At the HSE level, MnNi2Ga (Fm-3m) shows a net spin moment of 1.50 Bohr magnetons per atom. In experiments on it, the saturation moment per atom is 1.05 μB.

At the r2SCAN+D3(BJ) level, orthorhombic In₂TlAl₂Sb₅ (Imm2, orthorhombic) (at 6 gigapascals) shows a calculated Eg of 0.76 eV.

At the HSE level, orthorhombic Cs₃RbBr₄ (Cmmm, orthorhombic) (uniaxially strained by +3% along [001], zero transverse strain) shows a calculated Eg of 5.35 eV.

According to HISS+SOC, tetragonal Zn₂SnTe₄ (P4̄2m, tetragonal) has a calculated Eg of 0.56 eV.

At the GGA-PBEsol level, tetragonal perovskite strontium hafnate (biaxially strained by -0.75% in the (110) plane) (remark: without LO-TO splitting) shows a highest phonon wavenumber at q = 0 (without LO–TO splitting) of 833 1/cm.

At the r²SCAN level, hexagonal Ba₂InAuAs₂ (P6̄m2, hexagonal) (keeping the Ba₂AgAuAs₂ lattice) shows an average DOS within approximately ±0.2 eV of the Fermi level of 0.582 states/eV per atom.

At the PET-OMat-S (machine-learned potential) level, tetragonal FeAlGe (P4/nmm, tetragonal) shows a K0 of 128 GPa.

At the r²SCAN level, hcp cadmium (-2.25% uniaxial strain parallel to [112̄0]) shows a c-axis lattice parameter of 6.103 angstrom, a density of 8.281 g/cm^3, an average nearest-neighbor distance ⟨dNN⟩ of 2.910 angstrom and a d_min(Cd–first shell) of 2.910 angstrom. Experiment gives unstrained Cd (HCP, P63/mmc) a = 2.979, c = 5.618 Å. Experiment gives unstrained Cd (hexagonal, P63/mmc) a density of 8.65 g/cm³ (298 K).

According to MACE-MPA-0 (machine-learned potential), Pd2Si (Fm-3m) has a vL (polycrystal) of 4.812 km/s, a polycrystalline shear wave velocity of 2.289 km/s and a ΘD (elastic) of 306.2 K. When Pd2Si (P-62m) is measured, the Debye temperature is 337 K (calorimetric, low-temperature specific heat).

At the HSE level, tetragonal Ru₂NiAl₃ (P4/mmm, tetragonal) shows an average DOS within approximately ±0.2 eV of the Fermi level of 0.262 states/eV per atom.

According to HSE, Nb2Ru (P-3m1) has an average DOS within approximately ±0.2 eV of the Fermi level of 0.317 states/eV per atom, a Voigt–Reuss–Hill shear modulus of 104.3 GPa, an E_Hill of 273.4 GPa, an elastic stiffness c11 of 372.0 GPa, an elastic stiffness c12 of 162.0 GPa and an elastic stiffness c13 of 186.9 GPa.

According to GGA-PBEsol, MgY2SnO6 (R-3) has a K0 of 111 GPa.

At the GGA-PBEsol level, tetragonal Mg₂GeSiAs₄ (I4̄2m, tetragonal) (remark: without LO-TO splitting) shows a highest phonon wavenumber at q = 0 (without LO–TO splitting) of 387 1/cm.

According to MACE-MPA-0 (machine-learned potential), tetragonal IrPd₃Al₄ (P4/mmm, tetragonal) has a Voigt–Reuss–Hill shear modulus of 51.45 GPa, an E_Hill of 140.2 GPa, an elastic stiffness c11 of 213.4 GPa, an elastic stiffness c12 of 147.3 GPa, an elastic stiffness c13 of 156.7 GPa and an elastic stiffness c33 of 186.2 GPa.

At the MACE-MPA-0 (machine-learned potential) level, rhombohedral Sn₃GeSi (R3m, rhombohedral) ([11̄00]–[0001] shear strain: +5.4%) shows an E(ε) − E(0) of 3.192 meV/atom and a shearing stress of 0.631 GPa.

According to r2SCAN+rVV10, monoclinic ZrSnPtS₄Se₂ (Cm, monoclinic) has an electron effective mass of 0.68 m_e.

According to GGA-PBEsol, orthorhombic Pd₂B (Pnnm, orthorhombic) ((100) biaxial strain, ε∥ = -3.6%, ε⊥ = 0) has an average DOS within approximately ±0.2 eV of the Fermi level of 0.242 states/eV per atom, an E(ε) − E(0) of 46.78 meV/atom and an average in-plane stress (tensile positive) of -18.35 GPa.

According to GGA-PBEsol, WSi2C3 (Imm2) (+0.75% uniaxial strain along [001]) (remark: without LO-TO splitting) has a highest phonon wavenumber at q = 0 (without LO–TO splitting) of 754 1/cm.

At the r²SCAN level, trigonal GaAl₂N₃ (P3̄m1, trigonal) (at 8 gigapascals) shows a ΔV/V0 of -2.790 %.

According to r²SCAN, LaCu2InO4 (P-3m1) (-1.5% biaxial strain in the (0001) plane) has an E(ε) − E(0) of 3.563 meV/atom and an average in-plane stress (tensile positive) of -2.409 GPa.

At the PET-OMAD-S (machine-learned potential) level, tetragonal zinc indium selenide (ZnIn₂Se₄) (P4̄2m, tetragonal) shows a volume per atom of 26.6 Å3/atom. Experiment gives ZnIn2Se4 (I-4) a volume of 26.60 Å³/atom (diffraction).

According to r2SCAN+D3(BJ), β-vanadium(V) oxide (P2₁/m, monoclinic) has an enthalpy of formation of -2.44 eV atom⁻¹. Measurements on V2O5 (Pmmn) find a formation enthalpy of -373 kcal/mol, or -2.311 eV/atom (298 K).

At the HSE level, Nb4InSiC2 (P-6m2) shows an average DOS within approximately ±0.2 eV of the Fermi level of 0.339 states/eV per atom.

At the HSE level, Ni3Si (Pm-3m) shows an average DOS within approximately ±0.2 eV of the Fermi level of 0.331 states/eV per atom and a ⟨vF⟩ of 1.929 10⁵ m/s.

According to r²SCAN, tetragonal NiCu₂Al (P4/mmm, tetragonal) has an enthalpy of formation of -0.29 eV atom⁻¹.

According to GGA-PBEsol, orthorhombic Tl₂Au₂Se₃S (Amm2, orthorhombic) (remark: without LO-TO splitting) has a highest phonon wavenumber at q = 0 (without LO–TO splitting) of 302 1/cm.

At the SevenNet-l3i5 (machine-learned potential) level, rhombohedral YNiAuZn (R3m, rhombohedral) (keeping the YNiCuZn lattice) shows a lowest q = 0 optical phonon frequency ν_opt (minus sign if imaginary) of 94.11 1/cm.

At the HSE level, Ra2YMoO6 (Fm-3m) (+0.75% biaxial strain in the (001) plane) shows a calculated Eg of 0.00 eV.

At the GGA-PBEsol level, cubic nickel digermanide (NiGe₂) (Fm3̄m, cubic) (remark: without LO-TO splitting) shows a highest phonon wavenumber at q = 0 (without LO–TO splitting) of 208 1/cm.

At the HSE level, trigonal TaNbSi₂C₄ (P3m1, trigonal) shows an elastic stiffness c33 of 415.9 GPa, an elastic stiffness c44 of 58.60 GPa, a polycrystalline Poisson's ratio ν (Hill average) of 0.295, a vL (polycrystal) of 7.352 km/s, a polycrystalline shear wave velocity of 3.963 km/s and a ΘD (elastic) of 572.2 K.

At the r2SCAN+D3(BJ)-ATM level, monoclinic CaCdH₂O₂F₂ (Pm, monoclinic) shows a volume per atom of 11.7 Å3/atom.

At the PET-MAD-S 1.6 (machine-learned potential) level, tetragonal Cs₂PoBrCl₅ (I4mm, tetragonal) (biaxially strained by +3% in the (100) plane) shows an E(ε) − E(0) of 4.136 meV/atom and an average in-plane stress (tensile positive) of 0.616 GPa.